Computed values

crystal, symmetry, system, functional, remark, result, measured
tetragonal Tl2SbBi, "I-42d, no. 122", -, GGA-PBEsol, -, DOS within ~0.2 eV of EF 0.188 states/eV per atom, -
tetragonal ZrRhAuZn intermetallic, "I-4m2, no. 119", -, TM, "doubtful: the average over energy may be far from the value at the Fermi level itself, and can even change the other way", DOS within ~0.2 eV of EF 0.617 states/eV per atom, -
rhombohedral RuCu5 intermetallic, "R32, no. 155", -, TM, -, DOS within ~0.2 eV of EF 0.819 states/eV per atom, -
tetragonal V2Ru3Cu intermetallic, "P4/mmm, no. 123", -, OFR2, -, DOS within ~0.2 eV of EF 0.438 states/eV per atom, -
tetragonal Ti3Cu4 intermetallic, "I4/mmm, no. 139", -, MS-B86bl, -, DOS within ~0.2 eV of EF 0.418 states/eV per atom; DOS spin polarization near EF -3.23 %; maximum spin magnetic moment on a single atom 0.346 μ_B, "ordered moment = 0.17 μB (single crystal, for Ti, 5 K, single-crystal neutron diffraction)"
tetragonal yttrium ruthenium phosphide YRu2P2, "I4/mmm, no. 139", -, MS-PBEl, -, DOS within ~0.2 eV of EF 0.357 states/eV per atom, -
orthorhombic Au2CdPbS2Se2, "Fmm2, no. 42", -, vdW-DF3-opt1, -, DOS within ~0.2 eV of EF 0.414 states/eV per atom, -
Heusler MnCo2Si, Fm-3m, +0.5% biaxial strain in the (001) plane, r²SCAN, -, DOS within ~0.2 eV of EF 0.281 states/eV per atom; ⟨vF⟩ 5.612 10⁵ m/s; DOS spin polarization near EF 98.80 %; maximum spin magnetic moment on a single atom 3.156 μ_B; E(ε) − E(0) 0.534 meV per atom; mean in-plane stress σ∥ (positive = tensile) 1.628 GPa, "unstrained MnCo2Si (L21, Fm-3m): ordered moment = 3.6 μB (for Mn)"
tetragonal ScZr3 intermetallic, "P4/mmm, no. 123", fixed YZr3 cell, r2SCAN+SOC, -, DOS within ~0.2 eV of EF 1.398 states/eV per atom; ⟨vF⟩ 2.345 10⁵ m/s, -
tetragonal scandium zirconium gallium carbide Sc2ZrGaC, "P4/mmm, no. 123", -, WC, -, DOS within ~0.2 eV of EF 0.404 states/eV per atom, -
hexagonal molybdenum mononitride, "P63/mmc, no. 194", -, LDA, -, DOS within ~0.2 eV of EF 0.373 states/eV per atom, -
hexagonal scandium cobalt aluminum germanide Sc3CoAl3Ge2, "P-62m, no. 189", (10-10)-plane biaxial strain: +0.5%, HSE, -, DOS within ~0.2 eV of EF 0.210 states/eV per atom; E(ε) − E(0) 0.651 meV per atom; mean in-plane stress σ∥ (positive = tensile) 1.206 GPa, -
cubic HfPdAgCd intermetallic, "F-43m, no. 216", -, HSE, -, DOS within ~0.2 eV of EF 0.553 states/eV per atom; ⟨vF⟩ 5.699 10⁵ m/s; Hill-averaged shear modulus GH 35.65 GPa; isotropic Young's modulus in the Voigt–Reuss–Hill (VRH) scheme 97.92 GPa; elastic stiffness coefficient c11 147.9 GPa; elastic stiffness coefficient c12 119.1 GPa, -
MgLaZnIn2, I4mm, -, r²SCAN, -, DOS within ~0.2 eV of EF 0.287 states/eV per atom; orientationally averaged unscreened plasma frequency 4.061 eV; basal-plane Drude plasma energy ħω_p 4.584 eV; Drude plasma frequency for light polarized along c 2.731 eV; directionally averaged resistivity–mean free path product 22.66 10⁻¹⁶ Ω m²; basal-plane resistivity scaling figure of merit (ρ0λ) 18.95 10⁻¹⁶ Ω m², -
orthorhombic scandium aluminum oxide Sc3AlO, "Pmmm, no. 47", fixed Sc3InO cell, MS2, -, DOS within ~0.2 eV of EF 0.535 states/eV per atom, -
tetragonal LaAu2ZnGa intermetallic, "I-4m2, no. 119", fixed SrAu2ZnGa cell, r2SCAN+D3(BJ), -, DOS within ~0.2 eV of EF 0.619 states/eV per atom, -
V2Mn, I4/mmm, -0.5% biaxial strain in the (110) plane, r²SCAN, -, DOS within ~0.2 eV of EF 0.463 states/eV per atom; ⟨vF⟩ 5.167 10⁵ m/s; E(ε) − E(0) 0.675 meV per atom; mean in-plane stress σ∥ (positive = tensile) -1.880 GPa, -
orthorhombic V5Al intermetallic, "Cmmm, no. 65", -, optB88-vdW, -, DOS within ~0.2 eV of EF 1.025 states/eV per atom, -
rhombohedral palladium cobalt oxide, "R-3m, no. 166", fixed RhPdO2 cell, r2SCAN+rVV10, -, DOS within ~0.2 eV of EF 0.199 states/eV per atom; ⟨vF⟩ 4.437 10⁵ m/s, -
hexagonal ZrMoS2Te2, "P-6m2, no. 187", -, HSE, -, DOS within ~0.2 eV of EF 0.380 states/eV per atom; maximum spin magnetic moment on a single atom 0.002 μ_B, -
rhombohedral InGa3AsBi3, "R3m, no. 160", fixed InGa3AsSb3 cell, HSE, -, DOS within ~0.2 eV of EF 0.068 states/eV per atom, -
tetragonal Ru2CuAl3 intermetallic, "P4/mmm, no. 123", -, r²SCAN, -, DOS within ~0.2 eV of EF 0.300 states/eV per atom, -
orthorhombic RhPt3 intermetallic, "Pmmm, no. 47", -, rMS-RPBEl, -, DOS within ~0.2 eV of EF 1.796 states/eV per atom; ⟨vF⟩ 3.235 10⁵ m/s, -
hexagonal Ti3Co2Ir3 intermetallic, "P-62m, no. 189", -1.2% uniaxial deformation along [0001], optB88-vdW, -, DOS within ~0.2 eV of EF 0.925 states/eV per atom, -
PtCoO2 delafossite, -, applied [1-100]–[11-20] shear of +3%, GGA-PBEsol, -, DOS within ~0.2 eV of EF 0.179 states/eV per atom; ⟨vF⟩ 6.070 10⁵ m/s; orientationally averaged unscreened plasma frequency 4.619 eV; directionally averaged resistivity–mean free path product 20.64 10⁻¹⁶ Ω m²; E(ε) − E(0) 2.873 meV per atom; tangential stress 3.123 GPa, -
orthorhombic manganese iron boride Mn2FeB2, "Cmmm, no. 65", -, MGGAC, -, DOS within ~0.2 eV of EF 0.427 states/eV per atom; DOS spin polarization near EF -8.23 %; maximum spin magnetic moment on a single atom 2.632 μ_B, -
cubic ScCu4Cd intermetallic, "F-43m, no. 216", -, r²SCAN, -, DOS within ~0.2 eV of EF 0.476 states/eV per atom, -
rhombohedral In3Al2N4As, "R3m, no. 160", "under biaxial strain of -3% in the (10-10) plane, other dimensions fixed", WC, -, DOS within ~0.2 eV of EF 0.049 states/eV per atom, -
cubic BaSrAgBi intermetallic, "F-43m, no. 216", fixed BaCaAgBi cell, WC, -, DOS within ~0.2 eV of EF 0.068 states/eV per atom, -
AlB2-type HfB2, P6/mmm, -, HSE, -, DOS within ~0.2 eV of EF 0.078 states/eV per atom, -
cubic VAu7 intermetallic, "Fm-3m, no. 225", fixed VRh7 cell, r2SCAN+rVV10, -, DOS within ~0.2 eV of EF 0.484 states/eV per atom; DOS spin polarization near EF 45.82 %; maximum spin magnetic moment on a single atom 2.665 μ_B, -
AgLaSn, P63/mmc, -, PBEsol+SOC, -, DOS within ~0.2 eV of EF 0.313 states/eV per atom, -